With DFT (PBE), we obtain for Al2PAs (space group #115) a calculated density of 2.996 g cm⁻³, a mean nearest-neighbor separation of 2.418 angstrom, a cell length a of 3.972 angstrom, a lattice parameter c of 5.616 angstrom and an average of the 4 shortest interatomic distances from the Al site of 2.433 angstrom.

With DFT (PBEsol), we obtain for Zn3SeTe2 (space group #139) a calculated density of 6.852 g cm⁻³, a mean nearest-neighbor separation of 2.679 angstrom, a cell length a of 3.917 angstrom, a lattice parameter c of 16.75 angstrom and an average of the 6 shortest interatomic distances from the Zn site of 2.779 angstrom.

With DFT (PBEsol), we obtain for hexagonal-diamond Ge (space group #194) a calculated density of 5.255 g cm⁻³, a mean nearest-neighbor separation of 2.457 angstrom, a cell length a of 4.006 angstrom, a lattice parameter c of 6.604 angstrom and an average of the 4 shortest interatomic distances from the Ge site of 2.461 angstrom. Experiment gives Ge (Fd-3m) a density of 5.323 g/cm³ (at STP). Experiment gives Ge (P63/mmc) a = 3.986, c = 6.577 Å (nanostructure, synchrotron X-ray diffraction).

Calculations on Eu3CoO4 (space group #221) with DFT (PBE) yield a calculated density of 8.110 g cm⁻³, a mean nearest-neighbor separation of 2.456 angstrom, a cell length a of 4.912 angstrom and an average of the 6 shortest interatomic distances from the Co site of 2.456 angstrom.